{"formula": "hexagonal intermetallic YHg2", "sg": "#191", "experiment": "volume = 23.23 Å³/atom (diffraction)", "xc": "DFT (PBE)", "volume [Å³/atom]": 24}
{"formula": "hexagonal intermetallic Mg2MnCo3", "sg": "#194", "xc": "DFT (PBE)", "volume [Å³/atom]": 13}
{"formula": "MnSe2O5", "sg": "C2/c", "experiment": "MnSe2O5 (Pbcn): volume = 14.21 Å³/atom (diffraction)", "xc": "r2SCAN+U", "volume [Å³/atom]": 14}
{"formula": "Pd6In2B", "sg": "P-62m", "xc": "r2SCAN meta-GGA", "volume [Å³/atom]": 15}
{"formula": "monoclinic InCrBr3 (indium chromium bromide)", "sg": "#15", "xc": "r2SCAN+rVV10", "volume [Å³/atom]": 29}
{"formula": "Mg2SBr2", "sg": "R-3m", "xc": "r2SCAN+rVV10", "volume [Å³/atom]": 23}
{"formula": "rhombohedral PrCo6B3 (praseodymium cobalt boride)", "sg": "#155", "xc": "DFT (PBE)", "volume [Å³/atom]": 11}
{"formula": "cubic Lu3Ga2B3O12", "sg": "#230", "xc": "PBE0", "volume [Å³/atom]": 9}
{"formula": "rhombohedral NaBa2As (sodium barium arsenide)", "sg": "#166", "xc": "r2SCAN meta-GGA", "volume [Å³/atom]": 50}
{"formula": "orthorhombic strontium lutetium oxide", "sg": "#62", "xc": "HSE06 hybrid DFT", "volume [Å³/atom]": 14}
{"formula": "monoclinic MgPdBr6 (magnesium palladium bromide)", "sg": "#5", "xc": "r2SCAN+rVV10", "volume [Å³/atom]": 28}
{"formula": "Ba2Bi3", "sg": "Pmmm", "experiment": "Ba2Bi3 (Immm): volume = 38.43 Å³/atom (293 K, diffraction)", "xc": "DFT (PBE)", "volume [Å³/atom]": 41}
{"formula": "tetragonal intermetallic HoAu3", "sg": "#139", "experiment": "HoAu3 (Pmmn): volume = 19.13 Å³/atom (diffraction)", "xc": "DFT (PBE)", "volume [Å³/atom]": 20}
{"formula": "tetragonal MnSnTe5 (manganese tin telluride)", "sg": "#82", "xc": "r2SCAN+rVV10", "volume [Å³/atom]": 33}
{"formula": "monoclinic RuVO2F6", "sg": "#7", "xc": "r2SCAN+U", "volume [Å³/atom]": 13}
{"formula": "orthorhombic intermetallic BaMn2Bi2", "sg": "#62", "xc": "r2SCAN+rVV10", "volume [Å³/atom]": 30}
{"formula": "triclinic Li2ZrGe2O7", "sg": "#2", "xc": "r2SCAN meta-GGA", "volume [Å³/atom]": 12}
{"formula": "orthorhombic CsCuThS3 (cesium copper thorium sulfide)", "sg": "#63", "xc": "r2SCAN meta-GGA", "volume [Å³/atom]": 28}
{"formula": "orthorhombic intermetallic BaSmIr", "sg": "#57", "xc": "r2SCAN meta-GGA", "volume [Å³/atom]": 31}
{"formula": "triclinic Ca4Fe3TaO12 (calcium iron tantalum oxide)", "sg": "#2", "xc": "r2SCAN+U", "volume [Å³/atom]": 11}
{"formula": "hexagonal NaNbO2 (sodium niobium oxide)", "sg": "#194", "xc": "r2SCAN meta-GGA", "volume [Å³/atom]": 11}
{"formula": "rhombohedral NaHg4As3 (sodium mercury arsenide)", "sg": "#166", "xc": "r2SCAN meta-GGA", "volume [Å³/atom]": 26}
{"formula": "monoclinic Al2V4O13 (aluminum vanadium oxide)", "sg": "#5", "xc": "DFT (PBE)", "volume [Å³/atom]": 29}
{"formula": "rhombohedral cadmium cyanamide", "sg": "#166", "experiment": "volume = 13.10 Å³/atom (diffraction)", "xc": "HSEsol", "volume [Å³/atom]": 13}